r²SCAN+rVV10 run on PbAt₂ [#166] finished: mean atomic volume = 45 Å^3/atom
r²SCAN run on Au₄In₂SnSb [#139] finished: mean atomic volume = 23 Å^3/atom
GGA-PBEsol run on PdCoNiRhO6 [R3] finished: mean atomic volume = 10 Å^3/atom
rigid-ion Morse (force field) run on GeSiO₄ [#65] finished: mean atomic volume = 9 Å^3/atom
r²SCAN+D3(BJ) run on Nb₇S₁₂ [#12] finished: mean atomic volume = 18 Å^3/atom
GGA-PBEsol run on Pt₃Sb₂ [#72] finished: mean atomic volume = 19 Å^3/atom
MACE-MPA-0+D3(BJ) (machine-learned potential) run on Mg₂GeO₄ (magnesium orthogermanate) [#70] finished: mean atomic volume = 11 Å^3/atom; vs observed: Mg2GeO4 (Fd-3m): volume 10.01 Å³/atom (diffraction)
GGA-PBEsol run on ScAu5 [C2/m] finished: mean atomic volume = 17 Å^3/atom
GGA-PBEsol run on AlB2As3 [I-4m2] finished: mean atomic volume = 16 Å^3/atom
GGA-PBEsol run on ScNi₅Al₄ [#123] finished: mean atomic volume = 12 Å^3/atom
PET-OMat-S (machine-learned potential) run on VZnHgGa [#47] finished: mean atomic volume = 16 Å^3/atom
EAM (force field) run on Cu₂Al₅ [#139] finished: mean atomic volume = 14 Å^3/atom
GGA-PBEsol run on Ru₄Co₄Au [#139] finished: mean atomic volume = 12 Å^3/atom
MACE-MPA-0 (machine-learned potential) run on Ir₃PtGa₄ [#123] finished: mean atomic volume = 14 Å^3/atom
HSE run on CdHgSeTe [#26] finished: mean atomic volume = 32 Å^3/atom
r²SCAN+D4 run on Ca3N2 [C2/m] finished: mean atomic volume = 17 Å^3/atom
vdW-DF3-opt2 run on ZrTi₂Te₆ [#162] finished: mean atomic volume = 28 Å^3/atom
PET-MAD-S 1.6 (machine-learned potential) run on Ag₂Zn₂InGa [#6] finished: mean atomic volume = 18 Å^3/atom
GGA-PBEsol run on TaPd₉Ga₂ [#139] finished: mean atomic volume = 15 Å^3/atom
rVV10 run on GeI2 [P63mc] finished: mean atomic volume = 37 Å^3/atom; vs observed: GeI2 (P-6m2): volume 32.94 Å³/atom (diffraction)
GGA-PBEsol run on Sc4HfPd5 [P4/mmm] finished: mean atomic volume = 18 Å^3/atom
r²SCAN run on Ca3Ag2F8 [P2/m] finished: mean atomic volume = 18 Å^3/atom
GGA-PBEsol run on La4RuZn2 [C2/m] finished: mean atomic volume = 25 Å^3/atom
r²SCAN run on ZrTi₃Au₄In₈ [#139] finished: mean atomic volume = 20 Å^3/atom
r²SCAN run on Ti8Ge4AlSnPb2 [C2/m] finished: mean atomic volume = 19 Å^3/atom
MACE-MPA-0 (machine-learned potential) run on Pd₂Sn [#189] finished: mean atomic volume = 17 Å^3/atom
r²SCAN+D3(BJ) run on As₄SO₃ [#1] finished: mean atomic volume = 19 Å^3/atom
r²SCAN-L run on TiMo₂W₃PtAl [#1] finished: mean atomic volume = 16 Å^3/atom
PET-MAD-S 1.6 (machine-learned potential) run on In3GaP4 [Pm-3m] finished: mean atomic volume = 20 Å^3/atom
PET-OMat-S (machine-learned potential) run on rock salt holmium antimonide finished: mean atomic volume = 29 Å^3/atom; vs observed: volume 28.79 Å³/atom (diffraction)
GGA-PBEsol run on IrCuAl [#107] finished: mean atomic volume = 13 Å^3/atom
GGA-PBEsol run on ZnCdO₄ [#14] finished: mean atomic volume = 11 Å^3/atom